Simulation summary

MgCdZn2O4 [P3m1] was studied in PBE (remark: doubtful: it includes the strain energy of another functional's geometry), where its E_form equals -1.6 eV/atom.
LaScSi2O7 [C2] was studied in r2SCAN, where its E_form equals -3.4 eV/atom.
Within PBE, zinc selenate [Pnma] is found to have an E_form of -0.9 eV/atom. When ZnSeO4 (phase not stated) is measured, the formation enthalpy is -664.73 kJ/mol (298.15 K, solution calorimetry).
Within r2SCAN, Cd2ZnO3 [C2/m] is found to have an E_form of -1.1 eV/atom.
silver indium telluride [P4/mmm] was studied in PBEsol, where its E_form equals -0.1 eV/atom. Measurements on AgInTe2 (I-42d) find a formation enthalpy of -115 kJ/mol (at 298 K, by electromotive force measurements).
Within PBE+D3(BJ), InGa3S4 [P3m1] is found to have an E_form of -0.7 eV/atom.
Within rev-vdW-DF2, In2AlBN4 [Cm] (remark: doubtful: it includes the strain energy of another functional's geometry) is found to have an E_form of -0.4 eV/atom.
SnGe2N4 [Imma] was studied in PBE, where its E_form equals 0.2 eV/atom.
Within PBE, cubic perovskite lead titanate (Pm-3m starting model) is found to have an E_form of -2.3 eV/atom. Experimentally, PbTiO3 (distorted CaTiO3 type, P4mm) has a formation enthalpy of -286.5 kcal/mol, or -2.485 eV/atom (298 K).
Within PBE+D3(BJ), Ti4S2Se3Te3 [P3m1] is found to have an E_form of -0.9 eV/atom.
Within SevenNet-0 (machine-learned potential), Hg4SSeTe2 [Pm] is found to have an E_form of -0.2 eV/atom.
LiAgB2C2 [P-3m1] was studied in r2SCAN (remark: doubtful: it includes the strain energy of another functional's geometry), where its E_form equals -0.1 eV/atom.
Sc2VCrC4 [Pmmn] was studied in PBE, where its E_form equals -0.4 eV/atom.
Within r2SCAN, TiNbCuAl5 [P4/mmm] is found to have an E_form of -0.3 eV/atom.
Ba2TiSnO6 [Amm2] was studied in r2SCAN (remark: doubtful: it includes the strain energy of another functional's geometry), where its E_form equals -3.0 eV/atom.
Within PBE+D3(BJ), NbW3S7Se [Pm] is found to have an E_form of -1.0 eV/atom.